We ran PET-OMat-S (machine-learned potential) on GaB2 (No. 191) and found that its lowest optical-branch frequency at the BZ center (negative for an imaginary mode) is 33.19 cm-1.
We ran SevenNet-l3i5+D3(BJ) (machine-learned potential) on rhombohedral In2ZnS4 (No. 160) and found that its mean atomic volume is 23 Å³/atom. In experiments on it, the volume is 22.65 Å³/atom (diffraction).